PBEsol run on Mg₆SeS₂Te₃ (P31m), +1% (0001) biaxial strain, out-of-plane dimension fixed finished: strain energy per atom = 1.658 meV atom⁻¹, half-trace of the in-plane stress tensor (compression negative) = 0.948 GPa
HSE06+D3(BJ) run on V₂SnPt₂S₁₀ (vanadium tin platinum sulfide) (Cm), same cell size and shape as V₂SnPt₂Se₁₀ finished: computed E_gap = 0.00 eV
PET-OMAD-S (machine-learned potential) run on Be-Co-Ir-Al compound Be₈CoIrAl₂ (P-4m2), +0.5% strain applied along the [100] axis finished: strain energy per atom = 0.238 meV atom⁻¹, tension-positive uniaxial stress = 1.618 GPa
PBEsol run on TaV₂Ge₂ (tantalum vanadium germanide) (P4/mbm), +2% strain applied along the [100] axis finished: reflectance at 589 nm = 53.95 %, RI at 589 nm = 3.274, RI at 193 nm = 2.123, k (193 nm) = 2.767
MACE-MPA-0 (machine-learned potential) run on MoCu₃Te₄ (molybdenum copper telluride) (P-43m) finished: formation energy per atom = -0.15 eV per atom
r²SCAN run on CdI2-type silicon disulfide, at a pressure of 2 GPa finished: electron band mass = 0.36 m₀
r²SCAN run on Na₂AlNiO₄ (sodium aluminum nickel oxide) (P2/m) (remark: not the ground state) finished: maximum site-projected spin moment = 0.901 μ_B
r²SCAN run on Ru-In-Sn compound Ru₆In₅Sn (Cmmm) finished: unit-cell edge length a = 4.533 angstrom, cell length b = 13.61 angstrom, c = 6.410 angstrom, crystallographic density D_x = 10.91 g/cm3, mean nearest-neighbour (NN) spacing = 2.755 angstrom, smallest first-neighbour distance of tin = 2.742 angstrom
PBEsol+SOC run on Pb₂MnNSb (P4/mmm) (remark: not the ground state) finished: net spin moment = 0.79 Bohr magnetons per atom
PBEsol run on Nb₃Pd₄Si₄ (niobium palladium silicide) (Immm) finished: average DOS within approximately ±0.4 eV of the Fermi level = 0.602 states/eV per atom, G_H = 72.69 GPa, VRH-averaged elastic modulus E = 194.1 GPa, Poisson's ratio from the Hill-averaged bulk and shear moduli = 0.335, longitudinal sound velocity v_l (polycrystalline) = 5.972 km s⁻¹, transverse acoustic velocity v_T in polycrystalline form = 2.973 km s⁻¹
HSE06 run on rock salt tantalum carbide, (111)-plane biaxial strain: -2.4% finished: average volume per atom = 10.7 Å3/atom [lab value: unstrained TaC (Fm-3m): volume 11.04 Å³/atom (diffraction)]
PET-OMAD-S (machine-learned potential) run on TiNb₂AlC₂ (titanium niobium aluminum carbide) (P6₃/mmc) finished: compression modulus = 174 GPa
BLYP run on Ba₂IrPtS₆ (barium iridium platinum sulfide) (Fm-3m) (remark: doubtful) finished: average DOS within approximately ±0.2 eV of the Fermi level = 1.514 states/eV per atom
PET-OMat-S (machine-learned potential) run on Ti-Ni compound TiNi₄ (R-3m) finished: minimum optical phonon frequency ω_min at the Γ point (imaginary modes negative) = 67.07 cm⁻¹
r²SCAN run on NbSbO₅ (P4/nmm) finished: computed E_gap = 2.74 eV
r²SCAN run on GaVO4 (Cmcm), on the lattice of AlVO4 (remark: doubtful) finished: electron band mass = 2.81 m₀